DFT results

* Zr2SSe3, 2D sheet: MS2 (remark: doubtful) valence band maximum below the vacuum level 5.9 eV
* CdMnTe2 [#8], uniaxial [100] strain of +1.5%: GGA-PBEsol largest on-site spin moment 4.016 μB, E_strain 0.744 meV atom⁻¹, uniaxial stress (+ tensile, − compressive) 0.538 GPa
* NbP [#194]: PET-MAD-S 1.6 (machine-learned potential) heat of formation -1.0 eV per atom
* Nb2Co3Ag [#166]: GGA-PBE magnetization M 0.8 Bohr magnetons per atom
* cubic SrVO3, (110) biaxial strain, ε = +1.2%: SevenNet-0 (machine-learned potential) E_strain 1.801 meV atom⁻¹, direction-averaged in-plane stress σip (positive for tension) 2.059 GPa
* anatase HfO2 [I41/amd]: AM05 computed band gap 4.5 eV [measured: HfO2 (monoclinic, P21/c): band gap = 5.7 eV]
* LuNbP2I2 [#6], (100) biaxial strain, ε = +1.5%: MACE-MPA-0+D3(BJ) (machine-learned potential) average volume per atom 29 Å3/atom
* CaF2-type PtGa2: DFT-LDA average volume per atom 17 Å3/atom [measured: volume = 17.21 Å³/atom (diffraction)]
* cubic La2O3 [#206], (111) in-plane biaxial strain of +2.4%, no out-of-plane cell relaxation: GGA-PBEsol ε(0) 20 [measured: La2O3 (Ia-3): static permittivity = 16 (film, 9 nm, MOS capacitance at room temperature)]
* TiSi [#65], (001) biaxial strain, ε = +1%: GGA-PBE maximum distance from Ti to its first-shell neighbors 2.836 angstrom, out-of-plane strain ε⊥ for the (001) orientation -0.782 %
* ZnCdTe2 [#160], (0001) in-plane biaxial strain of +2.25%, no out-of-plane cell relaxation: MACE-MPA-0 (machine-learned potential) E_strain 8.876 meV atom⁻¹, direction-averaged in-plane stress σip (positive for tension) 1.805 GPa
* Tl2TeI6 [#225]: GGA-PBEsol heat of formation -0.5 eV per atom
* TaSiC2 [#6]: PET-OMAD-S (machine-learned potential) heat of formation 0.1 eV per atom
* Pt3Cu3Al2 [R-3m]: PET-OMat-S (machine-learned potential) average volume per atom 14 Å3/atom
* NbCoCu [Imma], +2.4% uniaxial strain along [001]: GGA-PBEsol maximum distance from Cu to its first-shell neighbors 2.403 angstrom, mean transverse strain ε_trans -0.821 %
* Sc3AlO6 [R3]: rSCAN (remark: doubtful: it includes the strain energy of another functional's geometry) heat of formation -3.7 eV per atom
* MoWTe4, 2D sheet: DFT-LDA a 3.475 angstrom, b lattice parameter 6.020 angstrom, mean nearest-neighbour distance 2.696 angstrom, height difference Δz between the highest and lowest atoms 3.607 angstrom, minimum first-shell distance around W 2.699 angstrom, maximum distance from W to its first-shell neighbors 2.701 angstrom
* Mg2Pb [#225], at a pressure of 2 GPa: EAM (force field) average volume per atom 29 Å3/atom [measured: Mg2Pb (Fm-3m) at ambient pressure: volume = 26.38 Å³/atom (293 K, diffraction)]
* bcc Nb: GGA-PBEsol average DOS within approximately ±0.2 eV of the Fermi level 1.528 states/eV per atom, average vF 5.546 10⁵ m/s
* PtCuAl [P3m1], on the lattice of NiCuAl: GGA-PBE computed band gap 0.0 eV
* AsCuS2 [P3m1]: HSEsol computed minimum direct band gap 1.453 eV
* TiNbC2 [#227]: PET-OMat-S (machine-learned potential) ΔE relative to the R-3m configuration 0.016 meV atom⁻¹
* Sr2ZrHfO6 [#87], (110) biaxial strain, ε = +3%: GGA-PBEsol c 8.546 angstrom, mass per unit volume 6.317 g/cm3, mean nearest-neighbour distance 2.201 angstrom, minimum first-shell distance around O 2.053 angstrom, maximum distance from O to its first-shell neighbors 2.146 angstrom, out-of-plane strain ε⊥ for the (110) orientation -1.451 %
* CoRhAl2 [#123]: PET-OMat-S (machine-learned potential) lowest optical phonon frequency at Γ (imaginary shown as negative) 163.8 cm-1